With PBE+D3(BJ), we obtain for ReMoS3Se in Pm, No. 6 a lattice constant a of 5.534 angstrom, a b-axis lattice constant of 3.140 angstrom, a unit cell dimension c of 6.363 angstrom, a calculated density of 7.159 g/cm3, an average nearest-neighbour interatomic distance of 2.405 angstrom and an angle between the a and c axes of the conventional cell of 106.4 °. With PBEsol, we obtain for the SnGeO4(100) surface in I-4m2, No. 119 (5.9 Å slab) an ionisation energy of 6.20 eV. With PET-MAD-S 1.6+D3(BJ) (machine-learned potential), we obtain for HfI4 in P2/c, No. 13 an average volume per atom of 40.1 Å³/atom. As measured, HfI4 (C2/c) has a volume of 40.23 Å³/atom (diffraction). Calculations on Br on the Te site (BrTe) in Ga3InTeSe3 in P3m1, No. 156 (at a (0001) biaxial strain of -0.75% (ordered structure's axes), site fraction 1/4) with PBE+D3(BJ) (remark: doubtful) yield a computed largest eigenvalue gap in the neighborhood of the Fermi level of 0.417 eV. With MACE-MPA-0 (machine-learned potential), we obtain for MgGeO3 in C2/m, No. 12 an average volume per atom of 11.0 Å³/atom. Experiment gives MgGeO3 (C2/c) a volume of 10.88 Å³/atom (293 K, diffraction). Calculations on the CsI3(001) surface in Pnma, No. 62 (5.0 Å slab) with PBE yield a computed Eg (direct) of 2.119 eV. Measurements on bulk CsI3 (Pnma) find a band gap of 1.79 eV (single crystal). With PET-OMAD-S+D3(BJ) (machine-learned potential), we obtain for a free-standing 2D crystal of Ga2InSe2S in Cm, No. 8 (1L) a ΔEf of -0.45 eV atom⁻¹. Calculations on the Al3NiPtTi(010) surface in Amm2, No. 38 (3.9 Å slab) with EAM (force field) yield an E_surf of 1.47 J m-2.